{"compound": "TaN", "space_group": "I41md", "method": "RPBE", "volume per atom [Å3/atom]": 11.1, "lab value": "TaN (P6/mmm): volume = 11.28 Å³/atom (diffraction)"}
{"compound": "9R-zinc monosulfide", "system": "(112̄0) facet, thickness t = 3.8 Å", "method": "RPBE+U", "theoretical energy band gap [eV]": 3.40, "lab value": "bulk ZnS (zinc blende, F-43m): band gap = 3.7 eV"}
{"compound": "pyrite-type osmium(IV) sulfide", "space_group": "Pa3̄", "system": "Ta-on-Os substitution, doped with 12.5% tantalum", "method": "SCAN", "remark": "doubtful: the moment doesn't fit the electron count, so bands are partly filled on this k-mesh", "total spin magnetic moment of the cell [μB]": 1.172, "maximum atom-resolved spin moment [μB]": 0.635}
{"compound": "In₂SeS", "space_group": "R3m", "system": "nanosheet, 1-layer slab", "method": "PET-OMAD-S+D3(BJ) (machine-learned potential)", "formation enthalpy [eV atom⁻¹]": -0.40}
{"compound": "Ni2Ge", "space_group": "P63/mmc", "system": "(11-20) surface, 7.9 Å film", "method": "GGA-PBEsol", "mean nearest-neighbour (NN) spacing [Å]": 2.350, "vertical distance between the film's topmost and bottommost nuclei [Å]": 6.176, "shortest interatomic contact [Å]": 2.257}
{"compound": "TaPO₅", "space_group": "C2/c", "system": "As-on-P substitution, 1 out of 4", "method": "mBJ", "theoretical largest gap near EF [eV]": 5.004, "theoretical energy gap between occupied and unoccupied states [eV]": 5.004}
{"compound": "InGa₂P₃", "space_group": "P3m1", "system": "Ti-on-Ga substitution (site 1 of 2), 1 out of 8", "method": "r²SCAN", "remark": "doubtful", "theoretical largest gap near EF [eV]": 0.551}
{"compound": "zircon-type yttrium orthoarsenate", "method": "GGA-PBEsol", "unit-cell edge length a [Å]": 7.064, "c-axis length [Å]": 6.298, "density ρ [g/cc]": 4.815, "mean nearest-neighbour (NN) spacing [Å]": 1.805, "mean bond length at the As site for 4-fold coordination [Å]": 1.709, "lab value": "a = 7.039, c = 6.272 Å (chernovite, single crystal), density = 4.85 g/cm³ (chernovite (zircon type))"}